Calculated properties

| compound | symmetry | theory | volume [Å³/atom] | lab value |
|---|---|---|---|---|
| CrIPo | F4̄3m | r2SCAN+rVV10 | 31.1 | - |
| AsF₈Sc | P1̄ | HSE06+D3 | 16.0 | - |
| BaSe | Immm | r2SCAN+rVV10 | 32.4 | BaSe (Fm-3m): volume = 35.94 Å³/atom (diffraction) |
| Fe₂GeW₄ | I4/mmm | DFT (r2SCAN) | 14.6 | - |
| In₂Mg₅S₈ | P3̄m1 | r2SCAN+rVV10 | 19.5 | - |
| cubic BaNbO₃ | - | DFT (r2SCAN) | 13.8 | volume = 13.18 Å³/atom (diffraction) |
| Al3B2 | P-3m1 | DFT (r2SCAN) | 11.7 | - |
| MoO₇Y₂ | P1̄ | r2SCAN+rVV10 | 13.3 | - |
| Co₂MnP | Fm3̄m | DFT (r2SCAN) | 10.9 | - |
| Ag₄BaHf | P6/mmm | DFT (r2SCAN) | 24.4 | - |
| B₄C₃Ta₂TiW₂ | P6̄m2 | DFT-PBEsol | 9.7 | - |
| AsFeSe₂Ti | P2₁/m | r2SCAN+rVV10 | 18.3 | - |
| AsInN₄Zn₂ | I4̄ | DFT (r2SCAN) | 12.4 | - |
| Fe₂Mn₅S₈ | I4/mmm | DFT (r2SCAN) | 17.3 | - |
| C₄La₂NiPt₂Sc | Pmm2 | DFT (r2SCAN) | 16.0 | - |
| Ba3O2(O2) | I4/mmm | DFT (r2SCAN) | 19.7 | - |
| AlN | Fd3̄ | DFT (r2SCAN) | 17.3 | AlN (P63mc): volume = 10.43 Å³/atom (diffraction) |
| CdCuO₂ | I4₁/amd | r2SCAN+U | 11.7 | - |
| MgO₄SnZr | C2/m | r2SCAN+rVV10 | 14.2 | - |
| EuPtTe₅Ti | Cmmm | DFT (r2SCAN) | 34.1 | - |
| CuGaGeP₃ | P1 | r2SCAN+rVV10 | 18.7 | - |
| tetragonal β-Bi₂O₃ | - | DFT (r2SCAN) | 17.4 | volume = 16.91 Å³/atom (diffraction) |
| AlCaO₂ | P1 | DFT (r2SCAN) | 12.8 | - |
| FeIr | Pm3̄m | DFT (r2SCAN) | 13.3 | - |
| MgAl2GeO6 | R-3 | DFT (r2SCAN) | 9.1 | - |
| Ti3Ag2Ge3 | Cmcm | DFT (r2SCAN) | 16.5 | - |
| BiTa₂V | P4/mmm | r2SCAN+rVV10 | 20.2 | - |
| CSn₂ | I4₁/amd | DFT (r2SCAN) | 21.8 | - |
| BIr₂Sc₂ | P2/m | DFT (r2SCAN) | 14.6 | - |
| C₆PbSi₂Ti₉ | P6₃/mmc | DFT (r2SCAN) | 12.6 | - |
| Na₂PbTc | F4̄3m | DFT (r2SCAN) | 22.7 | - |
| Nb3N2 | Immm | DFT (r2SCAN) | 12.4 | - |